1. TaNb2N (C2/m, no. 12): DFT (r2SCAN) (remark: without LO-TO splitting) highest phonon wavenumber at q = 0 (without LO–TO splitting) 685 1/cm
2. TiNiCuAl (F-43m, no. 216), -1% biaxial strain in the (001) plane: DFT (PBEsol) (remark: without LO-TO splitting) highest phonon wavenumber at q = 0 (without LO–TO splitting) 321 1/cm
3. AuCd-type MoIr, -2% biaxial strain in the (001) plane: hybrid DFT (HSE06) (remark: without LO-TO splitting) highest phonon wavenumber at q = 0 (without LO–TO splitting) 229 1/cm
4. Pb2AlNbO6 (P4/mmm, no. 123): DFT (PBEsol) (remark: without LO-TO splitting) highest phonon wavenumber at q = 0 (without LO–TO splitting) 714 1/cm
5. Rh5Ni (P4/mmm): hybrid DFT (HSE06) (remark: without LO-TO splitting) highest phonon wavenumber at q = 0 (without LO–TO splitting) 275 1/cm
6. Hg2SnGeAs4 (I-4, no. 82): PET-OMat-S (machine-learned potential) (remark: without LO-TO splitting) highest phonon wavenumber at q = 0 (without LO–TO splitting) 230 1/cm
7. Ta2Se3 (P21/m, no. 11), +2.4% biaxial strain in the (100) plane, other dimensions held: DFT (PBEsol) (remark: without LO-TO splitting) highest phonon wavenumber at q = 0 (without LO–TO splitting) 272 1/cm
8. Sr4GeS5 (I4), at 4 GPa: PET-OMat-S (machine-learned potential) (remark: without LO-TO splitting) highest phonon wavenumber at q = 0 (without LO–TO splitting) 251 1/cm
9. Ga5N2As3 (R3m, no. 160), at 9 GPa: DFT (PBEsol) (remark: without LO-TO splitting) highest phonon wavenumber at q = 0 (without LO–TO splitting) 640 1/cm
10. tetragonal GeO2, +1% uniaxial strain along [110]: DFT (LDA) (remark: without LO-TO splitting) highest phonon wavenumber at q = 0 (without LO–TO splitting) 832 1/cm [experiment: unstrained GeO2 (rutile, P42/mnm): highest zone-centre phonon = 870 cm⁻¹ (single crystal, nonpolarized backscattering Raman)]
11. Pb2ScNbO6 (R-3): SevenNet-l3i5 (machine-learned potential) (remark: without LO-TO splitting) highest phonon wavenumber at q = 0 (without LO–TO splitting) 747 1/cm
12. PtSeTe (P-3m1), -1.5% uniaxial strain along [1-100]: rVV10 (remark: without LO-TO splitting) highest phonon wavenumber at q = 0 (without LO–TO splitting) 192 1/cm
13. RbNaCu2Se2 (P-3m1, no. 164): DFT (PBEsol) (remark: without LO-TO splitting) highest phonon wavenumber at q = 0 (without LO–TO splitting) 201 1/cm
14. K2ThCu2S4 (C2/m, no. 12), +1.5% biaxial strain in the (100) plane: DFT (PBEsol) (remark: without LO-TO splitting) highest phonon wavenumber at q = 0 (without LO–TO splitting) 309 1/cm
15. HfTiMoPt (P4mm, no. 99): MACE-MPA-0 (machine-learned potential) (remark: without LO-TO splitting) highest phonon wavenumber at q = 0 (without LO–TO splitting) 203 1/cm
16. BAlPSb (R3m, no. 160): DFT (PBEsol) (remark: without LO-TO splitting) highest phonon wavenumber at q = 0 (without LO–TO splitting) 674 1/cm